GGA-PBE predicts that orthorhombic TaScO4 (space group #65) (remark: doubtful) has an effective mass of electrons of 0.86 m₀.

HSE06@PBE gives Li2GeO3 (space group Cmc21) (+1% biaxial strain in the (010) plane, other dimensions held) a theoretical lowest direct bandgap of 5.375 eV. Experiment gives unstrained Li2GeO3 (Cmc21) an optical gap of 6.0 eV.

r²SCAN+D3(BJ) predicts that SiS2-type BeCl2 (+3% uniaxial deformation along [001]) has a reciprocal of the direction-averaged inverse hole effective mass of 2.635 m₀, an E_strain of 4.118 meV/atom and a uniaxial stress (tension positive) of 2.245 GPa.

Stillinger-Weber (force field) predicts that monoclinic Hg2SSe (space group #8) ((001) plane strained biaxially by -1.2%) has an E_strain of 2.027 meV/atom and an average in-plane stress (tensile positive) of -1.028 GPa.

HSE03 gives hexagonal PbAl2ZnO6 (space group #187) a theoretical band-gap energy of 0.00 eV.

WC gives orthorhombic Cu6MoZr (space group #25) a mean density of states in a window of roughly ±0.2 eV centred on E_F of 0.432 states/eV per atom.

GGA-PBEsol gives cubic InPt4La (space group #216) ((001) in-plane biaxial strain of +1%, no out-of-plane cell relaxation) an average nearest-neighbor distance of 2.855 Å, a minimum first-shell coordination distance d_min of Pt of 2.697 Å and a first-shell Pt bond distance (max.) of 2.739 Å.

BKS (force field) gives orthorhombic tridymite (SiO2) (space group C2221) a frequency of the lowest Γ-point optical mode (negative values denote imaginary frequencies) of 38.46 1/cm.

GGA-PBE gives orthorhombic NiPtCoFe (space group #25) a theoretical band-gap energy of 0.00 eV.

Stillinger-Weber (force field) predicts that a 2D sheet of W2SSe3 (uniaxially strained in-plane by +0.8%, normal to a shortest lattice vector) has an E_strain of 0.762 meV/atom and a uniaxial stress (tension positive) of 0.991 N/m.

LDA gives hexagonal Ir6ScBaSi4 (space group #191) (external pressure of 12 GPa) (remark: doubtful) a mean density of states in a window of roughly ±0.4 eV centred on E_F of 0.324 states/eV per atom.

MACE-MPA-0+D3(BJ) (machine-learned potential) gives monoclinic MgSiO3 (space group #12) a modulus of rigidity (Hill average) of 66.50 GPa and a Young's modulus E in the Hill approximation of 177.8 GPa. When MgSiO3 (perovskite, Pnma) is measured, the shear modulus is 184 GPa (isotropic aggregate value). When MgSiO3 (phase not stated) is measured, the Young's modulus is 90 GPa (ceramic).

r²SCAN gives hexagonal ZnHgS2 (space group #186) (external pressure of 1.5 GPa) an average volume per atom of 22.2 Å3/atom.

GGA-PBE predicts that monoclinic AlScO3 (space group #8) ((100) plane strained biaxially by -2%) has an E_strain of 6.378 meV/atom and an average in-plane stress (tensile positive) of -4.200 GPa.

r²SCAN+D3(BJ) predicts that trigonal YLaO3 (space group #164) ((0001) in-plane biaxial strain of +1.6%, no out-of-plane cell relaxation) has a theoretical band-gap energy of 4.35 eV.

MACE-MPA-0+D3(BJ) (machine-learned potential) gives monoclinic SnGe3O7 (space group #5) a K_0 of 112 GPa.

PET-OMat-S (machine-learned potential) predicts that rhombohedral SnSiGe2 (space group #160) ((10-10) plane strained biaxially by +0.5%) has an average volume per atom of 26.0 Å3/atom.

GGA-PBE predicts that orthorhombic Nb3Hf2 (space group #69) ((100) plane strained biaxially by +1.5%) has a first-shell Nb bond distance (max.) of 3.527 Å and a lattice strain perpendicular to the (100) planes of -2.030 %.

GGA-PBEsol predicts that tetragonal Sn2LaNaO6 (space group #121) ((110) plane strained biaxially by +2%) (remark: doubtful) has an E_strain of 8.971 meV/atom.

SevenNet-0 (machine-learned potential) gives tetragonal Sn2PbBaO6 (space group #123) (+0.5% uniaxial deformation along [001]) an average volume per atom of 14.4 Å3/atom.

PBE+D3(BJ) predicts that InGa3P4 (space group R3m) has an effective mass of electrons of 0.10 m₀.

r²SCAN predicts that orthorhombic Ti8CN7 (space group #65) ((001) plane strained biaxially by +3%) has a lattice constant a of 6.190 Å, a unit cell dimension b of 12.39 Å, a c lattice constant of 4.197 Å, a ρ_calc of 5.087 g/cm3, an average nearest-neighbor distance of 2.099 Å and a minimum first-shell coordination distance d_min of C of 2.099 Å.

WC predicts that beta-Si3N4 (space group #176) has an effective mass of electrons of 0.49 m₀. Experiment gives Si3N4 (amorphous) an electron mass of 0.5 m_e (film, approximate value).

GGA-PBE gives rhombohedral Ge3Si (space group #166) a lattice constant a of 4.014 Å, a c lattice constant of 39.29 Å, a ρ_calc of 4.469 g/cm3, an average nearest-neighbor distance of 2.436 Å, a minimum first-shell coordination distance d_min of Ge of 2.447 Å and a first-shell Ge bond distance (max.) of 2.492 Å.